Simulation summary

Q: What does PBE give for Ti2SiGe [No. 12] (-1.2% biaxial strain in the (010) plane)?
A: The theoretical E_gap is 0.00 eV.

Q: What does r²SCAN give for LiAsF6 [No. 148] (+0.8% biaxial strain in the (0001) plane) (remark: doubtful: two programs disagree under PBEsol)?
A: The unit-cell edge length a is 4.927 Å.
Experiment gives unstrained LiAsF6 (R-3) a = 5.016, c = 13.028 Å (powder XRD).

Task: estimate the rev-vdW-DF2 result for the tin rhenium telluride SnReTe4 [No. 187].
Answer: volume 28.4 Å³ per atom

Q: What does PBE give for the chromium thallium antimonide Cr4Tl13Sb4 [No. 119]?
A: The net magnetic moment μ is 0.00 μB/atom.